When M'-YTaO4 [P2/c] (on the r2SCAN structure) is calculated with HISS, the calculated smallest valence-to-conduction band separation at the same k-point is 6.96 eV. Measurements on YTaO4 (C2/c) find an optical gap of 5.0 eV (single crystal, absorption edge from Tauc plots of polarized transmittance).
When Sr2CdGe2OS6 [No. 113] (single point on the r2SCAN geometry) is calculated with G₀W₀@r2SCAN, plus r2SCAN's shift by spin-orbit coupling, the calculated smallest valence-to-conduction band separation at the same k-point is 4.37 eV. Experiment gives it a band gap of 3.62 eV (optical).
When triclinic CuWO4 (single point on the r2SCAN geometry) is calculated with PBE0, the calculated smallest valence-to-conduction band separation at the same k-point is 4.36 eV.
When barium yttrium tantalum oxide (Ba2YTaO6) [No. 225] is calculated with HSEsol, the calculated smallest valence-to-conduction band separation at the same k-point is 4.97 eV. Experiment gives it a band gap of 4.6 eV (powder, diffuse reflectance).
When monoclinic Sm2O3 (single point on the r2SCAN geometry) is calculated with PBEsol-1/2 (remark: 4f levels left out), the calculated smallest valence-to-conduction band separation at the same k-point is 6.15 eV. In the lab, Sm2O3 (B-form, C2/m) shows an optical gap of 5.04 eV (film, 298 K, UV absorption edge).
We ran mBJ on Pb7O4(BO3)Br3 [No. 15] (single point on the r2SCAN geometry) and found that its calculated smallest valence-to-conduction band separation at the same k-point is 2.83 eV.
When dwornikite (NiSO4·H2O) is calculated with B3LYP, the calculated smallest valence-to-conduction band separation at the same k-point is 5.25 eV.
When indium bromide (InBr) [No. 63] is calculated with DFT-LDA, the calculated smallest valence-to-conduction band separation at the same k-point is 0.77 eV. In experiments on it, the smallest direct gap is 2.33 eV (2 K, polarised reflection).
When NaH3Se2O6 [No. 14] (single point on the r2SCAN geometry) is calculated with QSGW, the calculated smallest valence-to-conduction band separation at the same k-point is 8.91 eV. Measurements on it find an optical gap of 4.95 eV (α, single crystal, 293 K, optical absorption edge).
When spinel Co3O4 is calculated with DFT-LDA, the calculated smallest valence-to-conduction band separation at the same k-point is 0.06 eV.
When AgPd(IO3)3 [P-1] is calculated with RPBE (remark: it relaxed far from the starting structure), the calculated smallest valence-to-conduction band separation at the same k-point is 1.54 eV.
We ran r2SCAN0 on Mg48Si34O85(OH)62 [No. 6] and found that its calculated smallest valence-to-conduction band separation at the same k-point is 7.52 eV.
When Bi12TiO20 [I23] (on the r2SCAN structure) is calculated with hybrid DFT (HSE06), the calculated smallest valence-to-conduction band separation at the same k-point is 3.94 eV.
When KBaB5O9 [P21/c] is calculated with rVV10, the calculated smallest valence-to-conduction band separation at the same k-point is 4.80 eV.
When SbSBr [No. 62] (geometry from r2SCAN plus rVV10 nonlocal correlation) is calculated with hybrid DFT (HSE06), the calculated smallest valence-to-conduction band separation at the same k-point is 2.57 eV. In the lab, it shows a band gap of 2.22 eV.
When double perovskite Sr2YTaO6 is calculated with HSE06, corrected for spin-orbit coupling, the calculated smallest valence-to-conduction band separation at the same k-point is 5.52 eV. In experiments on it, the band gap is 4.7 eV (powder, diffuse reflectance).